Computed values

| Compound | Symmetry | Case | Theory | Remark | Result | experimental value |
|---|---|---|---|---|---|---|
| wurtzite GaSb | P63mc | at 3 GPa | GGA-PBEsol | - | relative change in volume ΔV/V$_0$ -5.035 % | - |
| Nb2C | P-3m1 | -1% biaxial strain in the (0001) plane | r²SCAN | - | average volume per atom 13.9 Å³/atom | - |
| Zn$_2$SSe | P3m1, #156 | - | r²SCAN | - | cell length a 3.903 angstrom; cell parameter along the c axis 6.409 angstrom; calculated density 4.749 g/cm3; average distance from each atom to its closest neighbor 2.364 angstrom; minimum first-shell distance around Zn 2.333 angstrom; distance from zinc to the furthest atom in its first coordination sphere 2.456 angstrom | - |
| Sm3Fe4Si4 | Immm | - | GGA-PBE | - | average volume per atom 17.1 Å³/atom | - |
| WGeSi | I4mm, #107 | +1.5% biaxial strain in the (001) plane, other dimensions held | SevenNet-l3i5 (machine-learned potential) | - | total energy per atom referenced to zero strain 10.19 meV atom⁻¹; mean biaxial stress (tension positive) 7.168 GPa | - |
| LiAgAu$_2$Cl$_8$ | P$\bar{1}$, #2 | - | r²SCAN | - | directional harmonic mean hole mass ⟨1/m$_h$*⟩⁻¹ 2.693 m_e | - |
| orthorhombic PtSi | Pnma | - | GGA-PBE | - | average volume per atom 15.4 Å³/atom | volume = 14.79 Å³/atom (diffraction) |
| CdZn$_3$SeTe$_3$ | Pmm2, #25 | - | Stillinger-Weber (force field) | - | Hill-averaged shear modulus G$_H$ 23.11 GPa; Hill-averaged Young's modulus 60.75 GPa; Poisson's ratio (Hill) 0.314; aggregate compressional wave velocity V$_P$ 3.877 km/s; shear sound speed (polycrystalline) 2.018 km/s; Debye temperature derived from elastic moduli 221.0 K | - |
| Ru$_2$CoNiSi$_8$ | P2/m, #10 | - | PET-OMat-S (machine-learned potential) | - | average volume per atom 14.2 Å³/atom | - |
| HfZrO$_4$ | P$\bar{4}$m2, #115 | +1.6% biaxial strain in the (110) plane, other dimensions held | GW (G0W0 from PBE) | - | calculated electronic band gap 5.85 eV | - |
| Pb3HfTi2O9 | Pmm2 | - | GGA-PBEsol | - | calculated density 8.740 g/cm3; average distance from each atom to its closest neighbor 2.020 angstrom; cell length a 3.967 angstrom; unit-cell edge length b 11.78 angstrom; mean distance between the hafnium site and the 6 closest atoms 2.074 angstrom | - |
| γ-MgH$_2$ | Pbcn, #60 | +1% biaxial strain in the (001) plane | GGA-PBEsol | - | directional harmonic mean hole mass ⟨1/m$_h$*⟩⁻¹ 1.001 m_e | - |
| YLu$_2$ScO$_6$ | R3, #146 | - | r²SCAN | - | average volume per atom 14.3 Å³/atom | - |
| InGaSe$_2$ | P4/mmm, #123 | - | SCAN | doubtful | average band velocity magnitude at E$_F$ 8.342 10⁵ m/s | - |
| Cd4Pb2S3Se3 | P3m1 | - | PBE+D3(BJ) | - | calculated minimum direct band gap 1.167 eV | - |
| YSn$_2$TaO$_6$ | P4/mmm, #123 | at 12 GPa | GGA-PBE | - | cell length a 4.100 angstrom; cell parameter along the c axis 8.197 angstrom; calculated density 7.269 g/cm3; average distance from each atom to its closest neighbor 2.150 angstrom; mean distance between the tin site and the 12 closest atoms 2.909 angstrom | - |
| Mg$_2$Zn$_2$S$_3$Se | P3m1, #156 | on the lattice of Cd2Zn2S3Se | SevenNet-l3i5 (machine-learned potential) | - | Hill-averaged shear modulus G$_H$ 21.09 GPa; Hill-averaged Young's modulus 54.51 GPa; C11 72.09 GPa; C12 30.97 GPa; C13 24.59 GPa; C33 90.34 GPa | - |
| Ca$_2$AgSn | Amm2, #38 | -0.8% uniaxial strain along [001] | GGA-PBE | - | average volume per atom 28.1 Å³/atom | - |
| W$_2$CSi | P$\bar{6}$m2, #187 | - | revPBE | - | E$_{form}$ 0.00 eV/atom | - |
| hcp Ag | - | started as hcp | LDA | - | bulk elastic modulus 133 GPa | Ag (fcc, Fm-3m): bulk modulus = 100.7 GPa |
| BiSbSeTe$_2$ | - | free-standing 2D crystal, +3% uniaxial strain along a shortest lattice vector | GGA-PBEsol | - | ionisation energy 5.23 eV | - |
| In$_2$NP | P$\bar{3}$m1, #164 | - | WC | doubtful | average band velocity magnitude at E$_F$ 6.667 10⁵ m/s | - |
| Sr$_2$ZrSnO$_6$ | I4/m, #87 | - | rigid-ion Morse (force field) | - | average volume per atom 13.7 Å³/atom | - |
| gamma-CuBr | F$\bar{4}$3m, #216 | +3% biaxial strain in the (001) plane | r²SCAN | - | calculated minimum direct band gap 0.788 eV | unstrained CuBr (F-43m): band gap = 2.94 eV (298 K) |